| compound | space group | system | measured | theory | bulk modulus [GPa] |
|---|---|---|---|---|---|
| Rh2PdSi | Pnma, #62 | - | - | GGA-PBE | 206 |
| Al2CO | Pna2_1, #33 | - | - | GGA-PBE | 150 |
| EuBi2 | I4_1/amd, #141 | - | - | r²SCAN | 41 |
| Eu2IrPtSn4 | Amm2, #38 | - | - | r²SCAN | 71 |
| Ca2PbSnTe4 | P4/mmm | - | - | r²SCAN | 42 |
| EuScReH6 | F-43m, #216 | - | - | r²SCAN | 79 |
| CoInCm2O6 | P2_1/c, #14 | - | - | r²SCAN | 175 |
| BiCuPd2O6 | Cmmm, #65 | - | - | r²SCAN+rVV10 | 188 |
| Ni5Al3 | Im-3m, #229 | - | - | r²SCAN | 190 |
| SrAgGe | P6_3/mmc, #194 | - | - | r²SCAN | 50 |
| LiTlSnF6 | P312, #149 | - | - | r²SCAN+rVV10 | 34 |
| MoAl5B2C2 | P-6m2 | no spin | - | r²SCAN | 167 |
| RbAgZrTe3 | P2_1/m, #11 | - | - | r²SCAN+rVV10 | 27 |
| AgO | P2_1/c, #14 | - | - | r²SCAN | 76 |
| beta-U3O8 | - | - | - | r²SCAN+U | 154 |
| CaScAs2 | R-3m, #166 | spin-restricted | - | r²SCAN | 66 |
| K2AgAs | Cmcm, #63 | - | - | r²SCAN | 23 |
| Ti2ReTc | Fm-3m, #225 | - | - | r²SCAN | 230 |
| Re2Os5B4 | R-3m, #166 | - | - | r²SCAN | 384 |
| HfVF6 | Fm-3m, #225 | - | - | r²SCAN | 85 |
| Ta2TcB2 | P4/mbm, #127 | - | - | r²SCAN | 307 |
| Si5B2S | I-42m | - | - | GGA-PBE | 107 |
| Lu2O3 | Pmma, #51 | - | Lu2O3 (Ia-3): bulk modulus = 144 GPa (powder, equation of state) | GGA-PBE | 144 |
| NaPt2P | P4/nmm | - | - | r²SCAN | 54 |